Calculated properties

rVV10 predicts that C4Br4S3 (P-1) (remark: doubtful) has a hole mass (harmonic mean over directions) of 2.632 m_e.

PET-OMat-S (machine-learned potential) predicts that AuCd2Zn3 (No. 166) has an energy of formation of -0.10 eV per atom.

MS2 predicts that FK3O4Se (No. 215) (remark: doubtful: it includes the strain energy of another functional's geometry) has an energy of formation of -1.71 eV per atom.

LDA gives MnPt2Sc (No. 123) a net moment of 0.97 μB per atom.

PET-OMat-S (machine-learned potential) predicts that Ir2Co8Ni (C2/m) has a shear modulus (Hill average) of 98.32 GPa, a Young's modulus (Hill average) of 246.4 GPa, a Poisson's ratio (Hill average) of 0.253, a longitudinal speed of sound in a polycrystal of 5.000 km/s, a transverse speed of sound in a polycrystal of 2.875 km/s and an elastic Debye temperature of 419.8 K.

LDA gives Bi2CuInO2S2 (No. 115) (keeping the LiCuBi2O2S2 lattice) a calculated band gap of 0.00 eV.

GFN1-xTB (tight binding) gives AsB3P2 (No. 156) a hole mass (harmonic mean over directions) of 0.222 m_e.

LAK predicts that MoTa2W4 (No. 166) (+2.4% uniaxial deformation along [0001]) has a density of states within about 0.2 eV of the Fermi level of 0.320 states/eV per atom.

SevenNet-l3i5 (machine-learned potential) predicts that Ga3B3As4Sb2 (P3m1) has an energy of formation of 0.10 eV per atom.

MACE-MPA-0 (machine-learned potential) predicts that Fe2Rh5Pd (I4/mmm) has a bulk modulus of 220 GPa.

MS0 predicts that americium(III) chloride (No. 176) has a largest spin moment on one atom of 6.102 μB.

CHGNet 0.3.0+D3(BJ) (machine-learned potential) predicts that gallium phosphate (No. 12) has a volume of 11.2 Å³ per atom. In the lab, GaPO4 (P3121) shows a volume of 12.60 Å³/atom (173 K, diffraction).